Simulation summary

| crystal | symmetry | system | theory | volume [Å³/atom] | experiment |
|---|---|---|---|---|---|
| ZnHgSSe | No. 160 | - | DFT-PBEsol | 23.9 | - |
| Ag3Zn3Ge2 | No. 25 | +1.6% biaxial strain in the (001) plane | DFT-PBE | 17.4 | - |
| CdHgSSe | No. 156 | -1.5% uniaxial strain along [11-20] | PET-OMat-S (machine-learned potential) | 28.3 | - |
| Ga7AlP2As6 | No. 146 | -1.2% biaxial strain in the (0001) plane | GFN1-xTB (tight binding) | 21.1 | - |
| ordered Zr0.5Hf0.5Si | No. 11 | - | DFT-r2SCAN | 17.3 | - |
| Si2C3 | No. 160 | - | PET-MAD-S 1.6 (machine-learned potential) | 9.6 | - |
| Ba3Sn2O7 | No. 139 | - | DFT-PBE | 15.9 | - |
| ZrGeSiO6 | No. 3 | - | DFT-r2SCAN | 18.2 | - |
| GeSb2SeTe3 | No. 8 | -3% biaxial strain in the (010) plane | DFT (LDA) | 27.3 | - |
| Sn2Pt2S7Se | No. 8 | - | DFT-PBE | 23.3 | - |
| Pb3Zr2TiO9 | Cm | +1.5% uniaxial strain along [001] | DFT-PBE | 14.4 | - |
| diindium pentatelluride | No. 87 | - | DFT-PBE | 36.5 | In2Te5 (C2/c): volume 35.19 Å³/atom (diffraction) |
| Ce2SnS5 | No. 55 | +1% biaxial strain in the (100) plane | DFT (LDA) | 20.5 | - |
| ordered Ge1.5Si1.5N4 | No. 5 | - | PET-OMat-S (machine-learned potential) | 10.7 | - |
| CdAl2SnO6 | No. 164 | +0.75% biaxial strain in the (0001) plane | DFT (LDA) | 11.0 | - |
| ordered Cd0.5Zn0.5F2 | No. 65 | - | PET-OMAD-S+D3(BJ) (machine-learned potential) | 13.2 | - |
| InGa2Al3Sb6 | No. 8 | - | SevenNet-l3i5 (machine-learned potential) | 31.1 | - |
| Al4PAs2Sb | Cm | - | DFT-PBEsol | 23.7 | - |
| CaPbSn2O6 | No. 123 | - | SevenNet-0 (machine-learned potential) | 13.7 | - |
| PtNiAl2 | No. 31 | -1% biaxial strain in the (100) plane | SevenNet-0 (machine-learned potential) | 13.9 | - |
| FeSi-type ruthenium monosilicide | No. 198 | - | SCAN | 12.8 | - |
| L12 Pd3Sn | No. 221 | - | DFT-PBEsol | 15.7 | volume 15.61 Å³/atom (diffraction) |
| BaSrHf2O6 | P4/mmm | at 4.5 GPa | PET-OMat-S+D3(BJ) (machine-learned potential) | 13.9 | - |
| CoPt | No. 221 | at 4 GPa | EAM (force field) | 12.2 | CoPt (P4/mmm) at ambient pressure: volume 13.34 Å³/atom (diffraction) |
| awaruite (Ni3Fe) | - | - | DFT-PBE | 11.1 | volume 11.14 Å³/atom (diffraction) |
| sodium lanthanum oxide | No. 166 | - | SevenNet-0+D3(BJ) (machine-learned potential) | 15.9 | - |
| Mg4GeSiO8 | No. 216 | - | DFT-PBE | 10.2 | - |
| pyrochlore Gd2Mo2O7 | - | - | PET-OMat-S (machine-learned potential) | 13.1 | - |
| Pt2AgCuAl12 | No. 156 | at 20 GPa | DFT-PBEsol | 14.1 | - |
| cadmium chloride | No. 225 | - | PBE+D3(BJ) | 23.0 | CdCl2 (R-3m): volume 24.94 Å³/atom (diffraction) |
| WC-type tungsten mononitride | - | - | DFT-r2SCAN | 10.2 | volume 10.23 Å³/atom (diffraction) |
| calcium orthostannate | No. 55 | - | DFT-r2SCAN | 13.0 | volume 13.02 Å³/atom (diffraction) |